1. zinc-blende CdTe (F-43m), (110) surface, 11.7 Å film: SCAN ionization energy 5.48 eV [expt.: ionisation energy 5.79 eV (single crystal, (110) face, 1x1 surface)]
2. Ge₄H, two-dimensional (2D) nanosheet, H → F in the outermost H layer: MS2 ionization energy 7.13 eV
3. zinc-blende AlAs, (110) face, film thickness 6.1 Å: LDA ionization energy 5.56 eV [expt.: AlAs (F-43m): ionisation energy 6 eV]
4. Rh2S3, (0001) film, about 8 Å thick, with Al for the outermost Rh: WC ionization energy 6.07 eV
5. monoclinic WMo₂S₃Se₃ (Cm, no. 8), two-dimensional (2D) nanosheet, 2-layer: PBE+D3(BJ) (remark: doubtful) ionization energy 4.35 eV
6. trigonal MgCdZnTe₃ (P3m1, no. 156), (112̄0) face, film thickness 4.5 Å: WC ionization energy 5.69 eV
7. InGaSe2 (R3m), sheet, 2 layers: PBEsol+D3(BJ) (remark: doubtful) ionization energy 5.33 eV
8. In2GaP3 (P3m1), (11-20) surface, 8.1 Å film: HSE06@PBE ionization energy 5.70 eV
9. TiSn3S7Se, sheet: r²SCAN ionization energy 6.80 eV
10. ε-GaSe, two-dimensional (2D) nanosheet, 4-layer: HSE06@PBE ionization energy 5.54 eV [expt.: GaSe (P-6m2): ionisation energy 5.4 eV (ultraviolet photoemission in ultrahigh vacuum)]
11. rhombohedral Ba₄HgCdSn₂ (R3̄m, no. 166), (101̄0) face, film thickness 3.5 Å: r2SCAN+rVV10 ionization energy 2.59 eV
12. WS₂, neutral antisite S on the W sublattice in a sheet, periodic cell with 36 atoms: HSE06 ionization energy 5.57 eV
13. orthorhombic K₂SnTe₃ (Cmce, no. 64), (001) face, film thickness 8.8 Å: AM05 ionization energy 5.13 eV
14. zinc-blende GaN, (110) face, film thickness 11.3 Å: WC ionization energy 5.73 eV [expt.: GaN (P63mc): ionisation energy 7.5 eV (p-type; sum of electron affinity and band gap)]
15. α-V₂O₅, (010) face, film thickness 17.5 Å: GGA-PBEsol ionization energy 6.66 eV
16. 1T-SnSe₂, two-dimensional (2D) nanosheet, 5-layer: PBE+D3 ionization energy 5.95 eV